We ran r2SCAN meta-GGA on orthorhombic Ga1 La1 Pd2 (space group Cmcm, no. 63) and found that its shear modulus is 26 GPa and its Young's modulus (Y) is 71 GPa. When monoclinic Ba1 F8 Y2 (space group C2/m, no. 12) is calculated with r2SCAN+rVV10, the shear modulus is 39 GPa and the Young's modulus (Y) is 104 GPa. When cubic B1 H4 Na1 (space group F-43m, no. 216) is calculated with r2SCAN meta-GGA, the shear modulus is 8 GPa and the Young's modulus (Y) is 21 GPa. When monoclinic C4 N2 Th3 (space group C2/m, no. 12) is calculated with r2SCAN meta-GGA, the shear modulus is 53 GPa and the Young's modulus (Y) is 140 GPa. When orthorhombic Ag2 Mg1 Sn1 (space group Pmma, no. 51) is calculated with DFT (PBE), the shear modulus is 19 GPa and the Young's modulus (Y) is 52 GPa. When tetragonal As1 Hf2 Se1 Si2 (space group P4/nmm, no. 129) (no spin) is calculated with r2SCAN meta-GGA, the shear modulus is 78 GPa and the Young's modulus (Y) is 192 GPa. We ran r2SCAN+rVV10 on brucite (Mg(OH)2) and found that its shear modulus is 46 GPa and its Young's modulus (Y) is 109 GPa. When Mg(OH)2 (P-3m1) is measured, the shear modulus is 35.8 GPa (Brillouin elastic constants). We ran r2SCAN meta-GGA on CoMn2FeO6(OH)2 (space group Pm) and found that its shear modulus is 128 GPa and its Young's modulus (Y) is 315 GPa. When tetragonal Ge4 Ir1 Na1 (space group I4/mcm, no. 140) (no spin) is calculated with r2SCAN meta-GGA, the shear modulus is 33 GPa and the Young's modulus (Y) is 78 GPa. We ran r2SCAN+rVV10 on rhombohedral Au1 Na3 Se2 (space group R-3c, no. 167) and found that its shear modulus is 13.2 GPa and its Young's modulus (Y) is 34 GPa. When tetragonal perovskite PbTiO3 is calculated with r2SCAN meta-GGA, the shear modulus is 44 GPa and the Young's modulus (Y) is 110 GPa. In experiments on PbTiO3 (P4mm), the Young's modulus is 81 GPa (298 K). We ran r2SCAN meta-GGA on RbCl (space group Pm-3m) and found that its shear modulus is 12 GPa and its Young's modulus (Y) is 30 GPa. As measured, RbCl (Fm-3m) has a Young's modulus of 19 GPa (polycrystal, 298 K). As measured, RbCl (rock salt, Fm-3m) has a shear modulus of 7.69 GPa (300 K, Hill average of single-crystal elastic constants, resonance). We ran r2SCAN+rVV10 on Rh3Zn5 (space group Im-3m) and found that its shear modulus is 71 GPa and its Young's modulus (Y) is 189 GPa. When tetragonal Al1 Os2 V1 (space group P4/mmm, no. 123) is calculated with r2SCAN meta-GGA, the shear modulus is 160 GPa and the Young's modulus (Y) is 405 GPa. We ran r2SCAN meta-GGA on tetragonal Cu1 Ga4 Ni2 (space group P4/mmm, no. 123) and found that its shear modulus is 47 GPa and its Young's modulus (Y) is 127 GPa. We ran r2SCAN meta-GGA on NbMo2N2 (space group P63/mmc) (no spin) and found that its shear modulus is 130 GPa and its Young's modulus (Y) is 344 GPa. We ran r2SCAN meta-GGA on Ti3Ni3BeP2 (space group P-62m) and found that its shear modulus is 119 GPa and its Young's modulus (Y) is 296 GPa. When hexagonal Gd1 Si1 Zn1 (space group P-6m2, no. 187) is calculated with r2SCAN meta-GGA, the shear modulus is 68.8 GPa and the Young's modulus (Y) is 164 GPa. When eitelite Na2Mg(CO3)2 is calculated with r2SCAN meta-GGA, the shear modulus is 41 GPa and the Young's modulus (Y) is 105 GPa. We ran r2SCAN meta-GGA on monoclinic Al2 Ca1 O4 (space group P2/m, no. 10) and found that its shear modulus is 101 GPa and its Young's modulus (Y) is 250 GPa. We ran r2SCAN meta-GGA on Au3In2Sn4 (space group P3m1) and found that its shear modulus is 11.4 GPa and its Young's modulus (Y) is 32.4 GPa. We ran r2SCAN meta-GGA on tetragonal As4 Ca1 Co4 Sr1 (space group P4/mmm, no. 123) and found that its shear modulus is 46 GPa and its Young's modulus (Y) is 115 GPa. We ran r2SCAN meta-GGA on orthorhombic Pt1 Sc1 Si1 (space group Pnma, no. 62) and found that its shear modulus is 67.1 GPa and its Young's modulus (Y) is 177 GPa. We ran r2SCAN meta-GGA on orthorhombic B2 Ir2 Lu1 (space group Fddd, no. 70) and found that its shear modulus is 60 GPa and its Young's modulus (Y) is 165 GPa.